First-principles data

BEEF-vdW predicts that Y2AuIn in P4/mmm has a formation energy from the elements of -0.7 eV per atom.
PBEsol gives AlInSi2O7 in C2 a formation energy from the elements of -2.6 eV per atom.
PBEsol predicts that HfScZn2 in Fm-3m has a formation energy from the elements of -0.3 eV per atom.
r²SCAN predicts that NaAcPb2Se3S in Immm, no. 71 has a formation energy from the elements of -1.4 eV per atom.
PBEsol gives Mo5Ge2Si3 in P4/mmm a formation energy from the elements of -0.1 eV per atom.
r²SCAN gives the Ta-Au-Al compound TaAuAl in I4mm, no. 107 a formation energy from the elements of -0.3 eV per atom.
MACE-MPA-0 (machine-learned potential) gives the lanthanum yttrium aluminum sulfide La3YAl4S12 in Pm, no. 6 a formation energy from the elements of -1.6 eV per atom.
vdW-DF-C09 gives rhombohedral LaFeO3 (remark: doubtful: it includes the strain energy of another functional's geometry) a formation energy from the elements of -2.7 eV per atom. Experiment gives LaFeO3 (Pnma) a formation enthalpy of -1374 kJ/mol (298 K).
MS2 predicts that Zn6S5Te in P3m1 (remark: doubtful: it includes the strain energy of another functional's geometry) has a formation energy from the elements of -0.7 eV per atom.
rSCAN gives the barium iridium oxide BaIr2O6 in P-31m, no. 162 (remark: doubtful: it includes the strain energy of another functional's geometry) a formation energy from the elements of -1.4 eV per atom.
PBEsol predicts that NaAlSe2 in R-3m has a formation energy from the elements of -1.0 eV per atom.
r²SCAN gives the Ti-Zn-Ga compound Ti2ZnGa5 in Cmmm, no. 65 a formation energy from the elements of -0.3 eV per atom.
SevenNet-0 (machine-learned potential) predicts that ScSbF6 in C2/m has a formation energy from the elements of -3.1 eV per atom.
LDA predicts that ordered TaW0.5Mo0.5N2 in Pmm2, no. 25 (remark: doubtful: it includes the strain energy of another functional's geometry) has a formation energy from the elements of -1.3 eV per atom.
r²SCAN predicts that the cadmium mercury manganese sulfide CdHg2MnS4 in Cm, no. 8 (remark: not the ground state) has a formation energy from the elements of -0.6 eV per atom.
r2SCAN+rVV10 predicts that VIrGa in I4mm has a formation energy from the elements of -0.5 eV per atom.
r²SCAN gives SbAlNP in P2221 a formation energy from the elements of -0.1 eV per atom.
PBEsol gives the Ru-Ir-Ag compound Ru3Ir2Ag in P3m1, no. 156 a formation energy from the elements of 0.1 eV per atom.
PBEsol gives Y2InBiO7 in Ama2 a formation energy from the elements of -2.3 eV per atom.
PET-OMat-S (machine-learned potential) predicts that ordered Mg0.5Cd0.5Se in Cm, no. 8 has a formation energy from the elements of -0.9 eV per atom.
LDA gives the titanium nitride Ti3N2 in R-3c, no. 167 (remark: doubtful: it includes the strain energy of another functional's geometry) a formation energy from the elements of -1.9 eV per atom.
MACE-MPA-0 (machine-learned potential) gives ordered AgAlTe0.5S1.5 in C2, no. 5 a formation energy from the elements of -0.6 eV per atom.
HSE06 gives Au2ZnGeTe4 in I-4 a formation energy from the elements of -0.2 eV per atom.
r²SCAN gives the nickel phosphide NiP2 in P21/c, no. 14 a formation energy from the elements of -0.3 eV per atom. Measurements on NiP2 (C2/c) find a formation enthalpy of -129.3 kJ/mol (298 K, relative to white phosphorus).
PBEsol predicts that the calcium gadolinium indium sulfide CaGd2InS in P4/mmm, no. 123 (remark: not the ground state) has a formation energy from the elements of -0.9 eV per atom.
PET-MAD-S 1.6 (machine-learned potential) predicts that Rb2Cd2F4BrCl in I4mm, no. 107 has a formation energy from the elements of -2.3 eV per atom.
r²SCAN predicts that the Ca-Sc-Au compound CaSc2Au3 in P4/mmm, no. 123 has a formation energy from the elements of -0.9 eV per atom.
MACE-MPA-0 (machine-learned potential) gives the Sr-Mg-Ga compound SrMgGa2 in Fm-3m, no. 225 a formation energy from the elements of -0.3 eV per atom.
HSE06 predicts that Cu2Al2SO3 in Cm, no. 8 (remark: doubtful: it includes the strain energy of another functional's geometry) has a formation energy from the elements of -1.7 eV per atom.
mBEEF gives CaGaPO in P3m1 a formation energy from the elements of -1.8 eV per atom.
vdW-DF3-opt1 predicts that the calcium ruthenium gallium nitride Ca2RuGaN in P4/mmm, no. 123 has a formation energy from the elements of -0.6 eV per atom.
vdW-DF2 gives Sn5PbSi4Ge2 in P1 (remark: doubtful: it includes the strain energy of another functional's geometry) a formation energy from the elements of 0.2 eV per atom.